Computed values

Task: estimate the r²SCAN result for magnesium cobalt platinum antimonide (Mg₂CoPtSb₂) in P-4m2, no. 115.
Answer: DOS near E_F (about ±0.4 eV) 0.601 states/eV per atom and maximum phonon frequency at Γ (simulation cell) 294.7 cm^-1

Q: What does r2SCAN+SOC give for intermetallic Mg₂LaAg₂ in I4/mmm, no. 139?
A: The DOS near E_F (about ±0.2 eV) is 0.657 states/eV per atom.

Q: What does r²SCAN give for Hg₄STe₃ in P3m1, no. 156?
A: The lowest zone-centre optic mode frequency (negative when imaginary) is 14.04 cm^-1.

Task: estimate the WC result for BaTeSe₂ in P4mm, no. 99 (remark: without LO-TO splitting).
Answer: highest phonon wavenumber at q = 0 (without LO–TO splitting) 143 cm^-1

Task: estimate the GGA-PBEsol result for intermetallic Sr₆Ir₃ZnCd₂ in Cm, no. 8.
Answer: compression modulus 24 GPa

Task: estimate the HSE result for strontium tin gallium silicide (Sr₂SnGaSi) in Pm, no. 6.
Answer: enthalpy of formation -0.47 eV atom⁻¹

Q: What does GGA-PBEsol give for TeSeO₄ in C222₁, no. 20?
A: The G_H is 17.49 GPa, the Young's modulus E in the Hill approximation is 44.96 GPa, the maximum phonon frequency at Γ (simulation cell) is 770.7 cm^-1, the Voigt-Reuss-Hill Poisson ratio ν_VRH is 0.285, the polycrystalline longitudinal sound velocity is 3.316 km s⁻¹ and the S-wave velocity of the polycrystalline material is 1.818 km s⁻¹.

Q: What does AM05 give for intermetallic ZrTa₂PdZn₂ in I4mm, no. 107?
A: The DOS near E_F (about ±0.4 eV) is 0.851 states/eV per atom.

Q: What does GGA-PBEsol give for intermetallic Rh₂PdZn₃ in P4/mmm, no. 123 (at 12 GPa)?
A: The lowest zone-centre optic mode frequency (negative when imaginary) is 121.0 cm^-1.

Q: What does HISS give for L12 MnNi3 in Pm-3m?
A: The mean atomic volume is 11.6 A^3/atom.
When it is measured, the volume is 11.60 Å³/atom (diffraction).

Task: estimate the GGA-PBEsol result for MgSiO₃ in Ibam, no. 72 (+1.12% [001]/[010] shear strain).
Answer: lowest zone-centre optic mode frequency (negative when imaginary) 17.89 cm^-1

Q: What does LDA give for tungsten molybdenum sulfide (WMo₃S₈) in P-6m2, no. 187 (+3.38% [1-100]/[0001] shear strain)?
A: The strain energy per atom is 1.417 meV atom⁻¹ and the τ_shear is 0.753 GPa.

Q: What does vdW-DF2 give for tantalum oxide (TaO) in R-3m, no. 166?
A: The DOS near E_F (about ±0.2 eV) is 0.471 states/eV per atom and the ⟨v_F⟩ is 7.108 10⁵ m/s.

Task: estimate the GGA-PBEsol result for CoPd8 in I4/mmm.
Answer: compression modulus 205 GPa

Q: What does r2SCAN+rVV10 give for Be₄Hg₂S₃Se₃ in P3m1, no. 156?
A: The calculated smallest valence-to-conduction band gap at the same k-point is 1.312 eV.

Task: estimate the HSE result for niobium oxide (NbO) in P-6m2, no. 187.
Answer: mean atomic volume 11.0 A^3/atom
When NbO (Pm-3m) is measured, the volume is 12.44 Å³/atom (diffraction).